{"compound": "CaCs2SSe3Zn2", "space_group": "Cm, no. 8", "method": "PET-OMAD-S+D3(BJ) (machine-learned potential)", "transverse speed of sound in a polycrystal [km/s]": 2.070, "elastic Debye temperature [K]": 230.2}
{"compound": "chalcopyrite AgInS2", "space_group": "I-42d", "system": "Ta substituting for In, 1 in 8", "method": "PBEsol", "remark": "doubtful: the moment doesn't fit the electron count, so bands are partly filled on this k-mesh", "net spin moment of the cell [μB]": 1.179, "largest spin moment on one atom [μB]": 0.495}
{"compound": "O6SnSr4", "space_group": "R-3c, no. 167", "method": "LC-ωPBE", "calculated widest gap near the Fermi level [eV]": 10.14, "calculated gap between filled and empty levels [eV]": 10.14}
{"compound": "S8Sn3Ta", "space_group": "P-3m1, no. 164", "system": "S-site As (site 4 of 4), 1/24 substitution", "method": "HSE06+D3(BJ)", "substitution energy [eV]": 2.5}
{"compound": "LaMn2O7Sr2", "space_group": "I4mm, no. 107", "system": "neutral La vacancy defect, pure-element reservoirs, 48-atom supercell", "method": "r2SCAN", "remark": "doubtful: two programs disagree under PBEsol", "formation energy [eV]": 8.3}
{"compound": "Al4CoNi2Ru", "space_group": "P4/mmm, no. 123", "system": "Ru-site Ir, 1/4 substitution", "method": "LDA", "density of states within about 0.4 eV of the Fermi level [states/eV per atom]": 0.463, "net spin moment of the cell [μB]": 0.004, "largest spin moment on one atom [μB]": 0.002}
{"compound": "Ir2Ni (001) surface", "space_group": "Pnma, no. 62", "system": "slab thickness = 15.8 Å", "method": "HISS", "work function [eV]": 5.2}
{"compound": "PdAg2", "space_group": "I4/mmm", "system": "(001) surface, 5.9 Å film", "method": "r2SCAN+SOC", "density of states within about 0.2 eV of the Fermi level [states/eV per atom]": 0.329}
{"compound": "ordered In0.5Al0.5Se (001) surface", "space_group": "C2/c, no. 15", "system": "slab thickness = 12.3 Å", "method": "HSEsol", "calculated band gap [eV]": 1.6}
{"compound": "Mn7Fe9", "space_group": "Pm-3m", "system": "Cu substituting for Fe (next to 8 Fe), 1 in 18", "method": "r2SCAN", "remark": "doubtful: it includes the strain energy of another functional's geometry", "substitution energy [eV]": 0.8}
{"compound": "Cr3Mn2O16VW2", "space_group": "Imm2, no. 44", "method": "r2SCAN", "remark": "not the ground state", "density [g/cm³]": 6.312, "mean distance to the nearest neighbour [Å]": 1.904, "lattice constant a [Å]": 6.402, "lattice constant b [Å]": 6.496, "lattice constant c [Å]": 11.90, "mean distance from Cr to its 6 nearest neighbours [Å]": 1.973}
{"compound": "AcHO", "space_group": "F-43m, no. 216", "system": "O-site N, 1/8 substitution", "method": "PBEsol", "net spin moment of the cell [μB]": 0.999, "largest spin moment on one atom [μB]": 0.460}
{"compound": "1T-VS2", "space_group": "P-3m1", "method": "HISS", "largest spin moment on one atom [μB]": 1.204}
{"compound": "Y6AlSb2", "space_group": "P-62m", "system": "neutral Y vacancy (11-fold site), 27-atom cell", "method": "r2SCAN", "density of states within about 0.4 eV of the Fermi level [states/eV per atom]": 1.145}
{"compound": "CsFI (110) surface", "space_group": "I4/mmm, no. 139", "system": "slab thickness = 6.2 Å", "method": "PBEsol+D3", "electron affinity [eV]": 2.9}
{"compound": "HfSiTa (001) surface", "space_group": "I4/mmm, no. 139", "system": "slab thickness = 21.7 Å", "method": "vdW-DF-cx", "surface energy [J/m2]": 2.3}
{"compound": "NiRh (100) surface", "space_group": "I4_1/amd, no. 141", "system": "slab thickness = 5.4 Å", "method": "mBEEF", "density of states within about 0.2 eV of the Fermi level [states/eV per atom]": 1.081, "spin polarisation near the Fermi level [%]": -29.46, "largest spin moment on one atom [μB]": 1.043}
{"compound": "Ca4GeSeTe4", "space_group": "I4, no. 79", "method": "HSE06", "formation energy [eV/atom]": -1.5}
{"compound": "Nb2O5", "space_group": "C2/m, no. 12", "method": "PET-OMat-S (machine-learned potential)", "Poisson's ratio (Hill average)": 0.351, "longitudinal speed of sound in a polycrystal [km/s]": 4.926, "transverse speed of sound in a polycrystal [km/s]": 2.357, "elastic Debye temperature [K]": 296.7, "experiment": "Nb2O5 (P2/m): Poisson's ratio 0.32 (polycrystal, 295 K, sonic resonance)"}
{"compound": "CsCrVCl6", "space_group": "P312", "system": "(11-20) surface, 12.4 Å film", "method": "BEEF-vdW", "net magnetic moment [μB/atom]": 0.7}
{"compound": "CaO5V2", "space_group": "Pmmn, no. 59", "method": "PBEsol", "remark": "not the ground state", "calculated widest gap near the Fermi level [eV]": 1.858, "calculated gap between filled and empty levels [eV]": 0.212}
{"compound": "Al3AuLa3Si2", "space_group": "P31m, no. 157", "system": "neutral antisite La on the Al sublattice, pure-element reservoirs, 27-atom supercell", "method": "PBEsol", "formation energy [eV]": 0.9}
{"compound": "AuCu2La (11-20) surface", "space_group": "R3m, no. 160", "system": "slab thickness = 8.6 Å", "method": "optPBE-vdW", "work function [eV]": 3.9}
{"compound": "AgCu5Zn4", "space_group": "P4/mmm", "method": "SevenNet-0 (machine-learned potential)", "formation energy [eV/atom]": -0.1}
{"compound": "Pd2NiAu", "space_group": "R-3m", "system": "(10-10) surface, 7.9 Å film", "method": "r2SCAN", "net magnetic moment [μB/atom]": 0.4}
{"compound": "Co5Pt6W (010) surface", "space_group": "Cmmm, no. 65", "system": "slab thickness = 11.3 Å", "method": "PBEsol+DMFT", "largest lasting moment of a d shell in the paramagnet [μB]": 1.794, "largest instantaneous moment of a d shell [μB]": 1.950}
{"compound": "AgC4N3", "space_group": "Cm, no. 8", "method": "AK13", "calculated widest gap near the Fermi level [eV]": 3.817, "calculated gap between filled and empty levels [eV]": 3.817}
{"compound": "TiMoC", "space_group": "R3m", "method": "PBEsol", "remark": "without LO-TO splitting", "highest zone-center phonon frequency [cm-1]": 693}
{"compound": "GaAl2P2As", "space_group": "I-4m2", "method": "PET-OMat-S (machine-learned potential)", "elastic constant C44 [GPa]": 56.94, "Poisson's ratio (Hill average)": 0.249, "Vickers hardness (empirical estimate) [GPa]": 6.767}
{"compound": "GdO4Ta", "space_group": "P2/c, no. 13", "method": "BEEF-vdW", "net magnetic moment [μB/atom]": 1.2, "experiment": "GdO4Ta (C2/c): saturation moment per atom 1.147 μB (powder, saturating magnetisation at 2 K and 9 T)"}
{"compound": "Zr3HfTi2GeSi2", "space_group": "Amm2", "method": "HSE06", "calculated band gap [eV]": 0.0}
{"compound": "K2Sn3Te5 (100) surface", "space_group": "C2/m, no. 12", "system": "slab thickness = 13.6 Å", "method": "HSE06", "calculated band gap [eV]": 0.6}